{"formula": "C₂SiZr", "sg": "#186", "xc": "DFT (r2SCAN)", "V/N [Å³/atom]": 13}
{"formula": "rutile GeO₂", "sg": "#136", "case": "+0.5% isotropic strain within the (001) plane", "xc": "DFT (r2SCAN)", "V/N [Å³/atom]": 9, "measured": "unstrained GeO2 (P42/mnm): volume = 9.23 Å³/atom (diffraction)"}
{"formula": "Pb₃SSe₂", "sg": "#164", "xc": "DFT (PBE)", "V/N [Å³/atom]": 29}
{"formula": "PtSe2", "case": "sheet", "xc": "DFT (PBE)", "average in-plane Young's modulus of the sheet [N/m]": 66.04}
{"formula": "BNi₅", "sg": "#139", "xc": "DFT (PBE)", "V/N [Å³/atom]": 10}
{"formula": "ReTaW", "sg": "#38", "xc": "DFT (r2SCAN)", "V/N [Å³/atom]": 16}
{"formula": "NbTi₇", "sg": "#229", "xc": "DFT (PBEsol)", "density of states N(E) averaged over approximately EF ± 0.2 eV [states/eV per atom]": 2.168}
{"formula": "Cs2AgYF6", "sg": "Fm-3m", "xc": "DFT (PBEsol)", "remark": "doubtful", "direction-averaged hole mass mh (harmonic mean) [m_e]": 2.168}
{"formula": "Ag₂Mg", "sg": "#71", "case": "-2.25% uniaxial deformation along [001], cell otherwise fixed", "xc": "DFT (r2SCAN)", "lowest zone-center optical phonon frequency (negative if imaginary) [cm^-1]": 111.4}
{"formula": "AgNi₅Sn₂", "sg": "#38", "xc": "DFT (PBEsol)", "mass density [g/cm³]": 9.952, "average nearest-neighbor distance ⟨dNN⟩ [Å]": 2.569, "unit-cell edge length a [Å]": 4.297, "cell parameter along the b axis [Å]": 5.449, "c lattice constant [Å]": 9.105, "average distance from the Ag site to its 12 nearest neighbors [Å]": 2.676}
{"formula": "BOs₂Sb", "sg": "#4", "xc": "SevenNet-l3i5 (machine-learned potential)", "remark": "doubtful: it relaxed to a cell whose proportions differ from the given one's by over 8%", "lowest zone-center optical phonon frequency (negative if imaginary) [cm^-1]": 51.92}
{"formula": "GaB5N4As2", "sg": "P3m1", "case": "at 4 GPa", "xc": "GFN1-xTB (tight binding)", "density of states N(E) averaged over approximately EF ± 0.4 eV [states/eV per atom]": 0.098}
{"formula": "SrIn2As2", "sg": "P63/mmc", "case": "-3.6% uniaxial strain along [11-20]", "xc": "DFT (PBEsol)", "remark": "without LO-TO splitting", "top zone-centre optical mode [cm^-1]": 210}
{"formula": "O₈SiTiZr₂", "sg": "#119", "xc": "SevenNet-l3i5 (machine-learned potential)", "lowest zone-center optical phonon frequency (negative if imaginary) [cm^-1]": 115.7}
{"formula": "Co2NiSi6", "sg": "I4/mmm", "case": "+2% biaxial strain in the (001) plane, other dimensions held", "xc": "DFT (PBEsol)", "average nearest-neighbor distance ⟨dNN⟩ [Å]": 2.324, "shortest Ni–neighbor distance in the first coordination shell [Å]": 2.356, "longest Ni bond length in the first coordination shell [Å]": 2.356}
{"formula": "Au", "sg": "#225", "xc": "SevenNet-0 (machine-learned potential)", "V/N [Å³/atom]": 18, "measured": "volume = 16.88 Å³/atom (293 K, diffraction)"}